rhombohedral AuInSeTe (R3m) / r²SCAN / E_f -0.23 eV/atom
trigonal Cd2Cl6Zn (P-3m1), +4.5% uniaxial strain along [11-20] / r2SCAN+D3(BJ) / electron band mass 0.38 mₑ
trigonal ordered Sc0.5Al0.5N (P3m1) / LDA / theoretical smallest direct gap 3.050 eV
rhombohedral NPSn2 (R-3m) / rev-vdW-DF2 / electronic DOS in a window of about ±0.2 eV centered on the Fermi energy 0.391 states/eV per atom / average electron speed at the Fermi level 8.439 10⁵ m/s
tetragonal Ge2Si (I-4m2), +2% biaxial strain in the (001) plane / Tersoff (force field) / E(ε) − E(0) 8.025 meV per atom / average in-plane stress (σxx + σyy)/2 (tensile > 0) 2.890 GPa
cubic O6Os2Rb (Fd-3m) / PBEsol / V/N 14.4 Å³/atom [experimental value: volume = 14.37 Å³/atom (300 K, diffraction)]
CdZn3O4 (P3m1) / PBE / E_f -1.33 eV/atom
ilmenite-type GeMgO3 / PET-OMat-S (machine-learned potential) / V/N 10.1 Å³/atom [experimental value: volume = 9.67 Å³/atom (diffraction)]
Ag2ZnGeS4 (I-4), -0.75% biaxial strain in the (001) plane / LDA / relative change in the (001) interplanar spacing 1.116 %
monoclinic CdMg3O6Zn2 (Pm) / vdW-DF-C09 / theoretical smallest direct gap 1.235 eV
monoclinic ordered Zr0.5Ti0.5Si (P21/m), -4.5% biaxial strain in the (100) plane / PBEsol / electronic DOS in a window of about ±0.2 eV centered on the Fermi energy 0.325 states/eV per atom / E(ε) − E(0) 75.41 meV per atom / average in-plane stress (σxx + σyy)/2 (tensile > 0) -17.55 GPa
ordered WS1.5Se0.5, freestanding sheet, +1.5% uniaxial strain along a shortest lattice vector / LDA / unit cell dimension a 3.200 angstrom / b lattice parameter 5.437 angstrom / mean nearest-neighbour (NN) spacing 2.398 angstrom / distance between the outermost atomic planes 3.257 angstrom / shortest S–neighbor distance in the first coordination shell 2.372 angstrom / longest S bond length in the first coordination shell 2.397 angstrom
paraelectric ISSb (Pnma), -1.2% uniaxial strain along [010] / r2SCAN+rVV10 / electron band mass 0.36 mₑ
alpha-F3Ga / HSE06@PBE / theoretical smallest direct gap 7.452 eV [experimental value: band gap = 9.8 eV]
monoclinic Al4As2NP (Cm) / r2SCAN+rVV10 / electron band mass 0.23 mₑ
orthorhombic O8Ti2VW (Pmmm), -0.5% uniaxial strain along [100] / PBE / V/N 10.8 Å³/atom
tetragonal GeN8Si4Ti (I-4) / PET-OMat-S (machine-learned potential) / V/N 10.6 Å³/atom
NbTe4 (P4/mcc) / PBE / V/N 31.1 Å³/atom [experimental value: volume = 28.88 Å³/atom (diffraction)]
orthorhombic ordered Ti0.5Zr0.5O2 (Cmmm) / r²SCAN / E_f -3.46 eV/atom [experimental value: ZrTiO4 (Pbcn): formation enthalpy = -2024.1 kJ/mol, or -3.4964 eV/atom (298 K)]
rhombohedral N8Si5Zr (R-3m) / PBE / V/N 9.4 Å³/atom
tetragonal ordered Ta0.5Nb0.5Ru (P4mm), +3% biaxial strain in the (110) plane / r²SCAN / relative change in the (110) interplanar spacing -3.277 %
FeH2O2, freestanding sheet / LDA (remark: without LO-TO splitting) / highest optical phonon frequency at Γ 3575 cm^-1
orthorhombic ordered Hg0.25Mg0.75S0.5Se0.5 (Cmm2) / AM05 / V/N 25.4 Å³/atom
trigonal AlIn2N4Y (P3m1) / PBE (remark: doubtful) / static k value 13.7